Simulation summary

crystal, space group, measured, method, volume [Å³/atom]
KTaN2, I-42d, -, PET-MAD-S 1.6 (machine-learned potential), 18.5
Y2Pd4Sn, R-3m, -, PET-OMat-S (machine-learned potential), 20.4
RuCo5Cu2, Immm, -, DFT-r2SCAN, 11.6
NiAs-type aluminum arsenide, -, AlAs (F-43m): volume = 22.67 Å³/atom (diffraction), MACE-MPA-0 (machine-learned potential), 18.6
Ti4Ni5Ag3Al4, P-43m, -, r2SCAN+rVV10, 13.9
strontium hexafluorogermanate, Fm-3m, -, DFT-r2SCAN, 18.6
LaZn2GeC, Cmcm, -, PET-OMAD-S (machine-learned potential), 17.0
Pt5Ni4, I4/mmm, -, PET-OMat-S (machine-learned potential), 13.7